First-principles data

## Ag3Cu3Bi2 (Pmm2), +1.5% biaxial strain in the (001) plane
DFT (PBE) results
a-axis lattice constant: 4.529 Å
cell length b: 5.892 Å
lattice parameter c: 5.749 Å
density: 10.09 g cm⁻³
mean nearest-neighbour (NN) spacing: 2.746 Å
minimum first-shell distance around Ag: 2.731 Å

## In3AlP2As2 (Cm), +3% biaxial strain in the (100) plane
DFT (PBEsol) results
a-axis lattice constant: 13.53 Å
cell length b: 4.271 Å
lattice parameter c: 7.413 Å
density: 4.601 g cm⁻³
mean nearest-neighbour (NN) spacing: 2.518 Å
minimum first-shell distance around In: 2.562 Å

## ordered PdGe0.5Si0.5 (P21/m)
DFT (r2SCAN) results
a-axis lattice constant: 5.657 Å
cell length b: 3.503 Å
lattice parameter c: 6.254 Å
density: 8.403 g cm⁻³
mean nearest-neighbour (NN) spacing: 2.457 Å
cell angle beta (conventional cell): 90.04 °

## Mg2Ni2OF6 (Fd-3m)
PBE+U results
a-axis lattice constant: 9.953 Å

## tetragonal BaTiO3, +0.5% biaxial strain in the (001) plane
DFT (PBEsol) results
a-axis lattice constant: 3.987 Å
lattice parameter c: 4.044 Å
density: 6.023 g cm⁻³
mean nearest-neighbour (NN) spacing: 2.095 Å
minimum first-shell distance around Ti: 1.844 Å
longest Ti bond length in the first coordination shell: 2.200 Å
lab value: unstrained BaTiO3 (P4mm): a = 4.01 Å; unstrained BaTiO3 (perovskite, P4mm): density 6.02 g/cm³

## HfTa2C3 (Cmcm)
DFT (PBEsol) results
a-axis lattice constant: 4.489 Å
cell length b: 13.47 Å
lattice parameter c: 4.496 Å
density: 14.09 g cm⁻³
mean nearest-neighbour (NN) spacing: 2.227 Å

## MgGe2PbO5 (P3m1), at 1 GPa
rVV10 results
a-axis lattice constant: 3.359 Å
lattice parameter c: 13.55 Å
density: 5.731 g cm⁻³
mean nearest-neighbour (NN) spacing: 2.120 Å
minimum first-shell distance around Mg: 1.939 Å
longest Mg bond length in the first coordination shell: 1.939 Å

## Cr2Tl (I4/mmm)
DFT (PBEsol) results
a-axis lattice constant: 3.032 Å
lattice parameter c: 9.540 Å
density: 11.68 g cm⁻³
mean nearest-neighbour (NN) spacing: 2.536 Å
minimum first-shell distance around Tl: 2.842 Å
longest Tl bond length in the first coordination shell: 3.032 Å

## Co2AgCu (R3m), +1% biaxial strain in the (0001) plane
DFT (PBEsol) results
a-axis lattice constant: 2.623 Å
lattice parameter c: 25.16 Å
density: 9.613 g cm⁻³
mean nearest-neighbour (NN) spacing: 2.472 Å
minimum first-shell distance around Cu: 2.518 Å
longest Cu bond length in the first coordination shell: 2.721 Å

## Co3NiSi8 (Pmmm), +2% biaxial strain in the (001) plane
DFT (PBEsol) results
a-axis lattice constant: 3.837 Å
cell length b: 5.430 Å
lattice parameter c: 7.402 Å
density: 4.955 g cm⁻³
mean nearest-neighbour (NN) spacing: 2.303 Å
minimum first-shell distance around Ni: 2.343 Å

## CsGaO2 (Fd-3m), at 15 GPa
DFT (r2SCAN) results
a-axis lattice constant: 8.089 Å
density: 5.889 g cm⁻³
mean nearest-neighbour (NN) spacing: 2.152 Å
minimum first-shell distance around Cs: 3.353 Å
longest Cs bond length in the first coordination shell: 3.503 Å
relative change in volume ΔV/V_0: -11.77 %

## Na3Ag2V2F13 (C2/m)
PBE+U results
a-axis lattice constant: 11.35 Å
cell length b: 5.550 Å
lattice parameter c: 8.440 Å
cell angle beta (conventional cell): 95.70 °

## Y (P63/mmc), at 6 GPa
DFT (PBEsol) results
a-axis lattice constant: 3.437 Å
lattice parameter c: 5.404 Å
density: 5.340 g cm⁻³
mean nearest-neighbour (NN) spacing: 3.352 Å
shortest distance between yttrium and a neighbouring atom: 3.352 Å
lab value: Y (α, P63/mmc) at ambient pressure: density 4.5 g/cm³ (300 K)

## HfNF (F-43m), -1.2% uniaxial strain along [111]
DFT (PBEsol) results
a-axis lattice constant: 5.123 Å
density: 10.45 g cm⁻³
mean nearest-neighbour (NN) spacing: 2.197 Å
minimum first-shell distance around Hf: 2.187 Å
longest Hf bond length in the first coordination shell: 2.228 Å
mean lateral strain ε_lat: 0.488 %

## FePtNi6 (P4/mmm), +2% uniaxial strain along [110]
DFT (PBE) results
a-axis lattice constant: 3.645 Å
lattice parameter c: 7.085 Å
density: 10.64 g cm⁻³
mean nearest-neighbour (NN) spacing: 2.504 Å
minimum first-shell distance around Fe: 2.488 Å
longest Fe bond length in the first coordination shell: 2.603 Å

## YRu3SnSi (P-6m2)
DFT (PBE) results
a-axis lattice constant: 5.670 Å
lattice parameter c: 3.899 Å
density: 8.245 g cm⁻³
mean nearest-neighbour (NN) spacing: 2.637 Å
minimum first-shell distance around Ru: 2.485 Å
longest Ru bond length in the first coordination shell: 3.002 Å

## Hg3S2Se (P3m1), at 4 GPa
DFT (PBE) results
a-axis lattice constant: 4.192 Å
lattice parameter c: 10.30 Å
density: 7.886 g cm⁻³
mean nearest-neighbour (NN) spacing: 2.549 Å

## InBr, atomically thin sheet
DFT (PBE) results
a-axis lattice constant: 4.674 Å
mean nearest-neighbour (NN) spacing: 3.026 Å
thickness excluding van der Waals radii: 3.407 Å

## InGa3As3Sb (Amm2)
DFT (PBEsol) results
a-axis lattice constant: 4.165 Å
cell length b: 8.346 Å
lattice parameter c: 11.80 Å
density: 5.432 g cm⁻³
mean nearest-neighbour (NN) spacing: 2.501 Å
minimum first-shell distance around Ga: 2.461 Å

## Na3VAs2Cl2 (Fmm2)
DFT (PBE) results
a-axis lattice constant: 8.434 Å
cell length b: 9.324 Å
lattice parameter c: 12.04 Å
density: 2.389 g cm⁻³
mean nearest-neighbour (NN) spacing: 2.461 Å
minimum first-shell distance around V: 2.238 Å

## In3Ga2P3As2 (Imm2), -0.75% biaxial strain in the (010) plane
DFT-LDA results
a-axis lattice constant: 4.016 Å
cell length b: 4.068 Å
lattice parameter c: 28.57 Å
density: 5.170 g cm⁻³
mean nearest-neighbour (NN) spacing: 2.442 Å
minimum first-shell distance around As: 2.426 Å

## Co2PtNi (C2/m), +1.2% biaxial strain in the (001) plane
DFT (PBEsol) results
a-axis lattice constant: 8.536 Å
cell length b: 2.624 Å
lattice parameter c: 4.326 Å
density: 12.99 g cm⁻³
mean nearest-neighbour (NN) spacing: 2.486 Å
minimum first-shell distance around Co: 2.443 Å

## Ag (R-3m)
DFT (r2SCAN) results
a-axis lattice constant: 2.887 Å
lattice parameter c: 21.59 Å
density: 10.34 g cm⁻³
mean nearest-neighbour (NN) spacing: 2.887 Å
minimum first-shell distance around Ag: 2.887 Å
longest Ag bond length in the first coordination shell: 2.924 Å
lab value: Ag (Fm-3m): density 10.49 g/cm³ (at STP)

## Y2CrFeO6 (P21/c)
PBE+U results
a-axis lattice constant: 5.315 Å
cell length b: 5.616 Å
lattice parameter c: 9.335 Å
cell angle beta (conventional cell): 124.7 °

## ordered Si0.5Ge0.25Sn0.25 (P3m1), -0.8% uniaxial strain along [11-20]
DFT (PBEsol) results
a-axis lattice constant: 4.060 Å
lattice parameter c: 6.730 Å
density: 4.301 g cm⁻³
mean nearest-neighbour (NN) spacing: 2.425 Å
minimum first-shell distance around Ge: 2.454 Å
longest Ge bond length in the first coordination shell: 2.644 Å

## Si7C (P-43m)
DFT (PBE) results
a-axis lattice constant: 5.194 Å
density: 2.471 g cm⁻³
mean nearest-neighbour (NN) spacing: 2.138 Å

## HoCr4Al8 (I4/mmm)
DFT (PBE) results
a-axis lattice constant: 8.918 Å
lattice parameter c: 5.051 Å

## Ti9Nb (P-6m2), +3% uniaxial strain along [0001]
DFT (r2SCAN) results
a-axis lattice constant: 2.904 Å
lattice parameter c: 24.16 Å
density: 4.928 g cm⁻³
mean nearest-neighbour (NN) spacing: 2.896 Å
minimum first-shell distance around Nb: 2.904 Å
longest Nb bond length in the first coordination shell: 3.031 Å

## BaSr2Ge3O9 (P4/mmm), +3% biaxial strain in the (110) plane
DFT (r2SCAN) results
a-axis lattice constant: 3.881 Å
lattice parameter c: 11.88 Å
density: 6.261 g cm⁻³
mean nearest-neighbour (NN) spacing: 2.098 Å
minimum first-shell distance around Ba: 2.686 Å
longest Ba bond length in the first coordination shell: 2.845 Å

## W3GeSi5 (Fmm2), -2% uniaxial strain along [001]
DFT (r2SCAN) results
a-axis lattice constant: 4.590 Å
cell length b: 13.76 Å
lattice parameter c: 7.705 Å
density: 10.43 g cm⁻³
mean nearest-neighbour (NN) spacing: 2.553 Å
minimum first-shell distance around Si: 2.535 Å

## Tl3AsSe3 (R3m)
DFT (PBEsol) results
a-axis lattice constant: 9.783 Å
lattice parameter c: 7.056 Å
density: 7.879 g cm⁻³
mean nearest-neighbour (NN) spacing: 2.719 Å
lab value: a = 9.8, c = 7.08 Å, density 7.7 g/cm³

## YMnGe (Pnma)
DFT (PBE) results
a-axis lattice constant: 7.040 Å
cell length b: 4.144 Å
lattice parameter c: 7.975 Å
lab value: a = 7.043, b = 4.107, c = 8.17 Å (diffraction, on the paper's own axes)